Simulation summary

[revTPSS] cubic La2O3 (Ia-3): energy of formation = -3.42 eV per atom [expt.: La2O3 (P-3m1): formation enthalpy -1796 kJ/mol]
[MS2] cubic NiO: volume = 9.0 Å³ per atom [expt.: volume 9.11 Å³/atom (diffraction)]
[LAK] INa (Fm-3m, no. 225): volume = 33.9 Å³ per atom [expt.: volume 33.90 Å³/atom (diffraction)]
[r2SCANh] ferroelectric LiNbO3: computed band gap = 4.89 eV [expt.: optical gap 3.8 eV (single crystal, approximate, absorption edge at 330 nm)]
[RPBE] BaO11Ti5 (P21/c, no. 14) (remark: of the electrons alone, at long wavelengths): refractive index = 2.38, birefringence = 0.0523
[r2SCAN+U, with HSE06's ε∞] Ba3NiO9Ta2 (P-3m1, no. 164): static permittivity = 25.8 [expt.: static permittivity 23 (perovskite, ceramic, microwave, about 7 GHz)]
[r2SCAN] cubic Laves phase Al2La (Fd-3m, no. 227): lattice constant a = 8.120 Å [expt.: a = 8.16 Å (C15 (Cu2Mg type))]
[B3LYP] MoSi2-type Al2Os: volume = 14.1 Å³ per atom
[r2SCAN+D3] B4Mn (P21/c, no. 14): volume = 7.1 Å³ per atom [expt.: B4Mn (C2/m): volume 7.33 Å³/atom (diffraction)]
[B3LYP] zircon-type CeO4V: computed least direct gap = 2.44 eV [expt.: band gap 1.8 eV (powder, diffuse reflectance)]
[HSE06+D3] Cl4OW (I4, no. 79) (remark: D3 may have made this false): highest phonon at Γ with LO-TO splitting = 961 cm⁻¹
[r2SCANh] beta-LiAl (Fd-3m): lattice constant a = 6.332 Å [expt.: a = 6.37 Å (δ, cubic)]
[rVV10] double perovskite Ba2MgO6W: energy of formation = -2.99 eV per atom
[vdW-DF3-opt2] β-P4Ru: volume = 15.6 Å³ per atom [expt.: volume 15.44 Å³/atom (diffraction)]
[vdW-DF2] HoAu3 (Pmmn): lattice constant a = 5.159 Å, lattice constant b = 6.633 Å, lattice constant c = 5.268 Å [expt.: a = 4.966, b = 6.06, c = 5.086 Å (diffraction, on the paper's own axes)]
[SCAN] Ga4GePb4S12 (P-421c, no. 114): computed band gap = 2.58 eV [expt.: band gap 2.35 eV (optical spectrum)]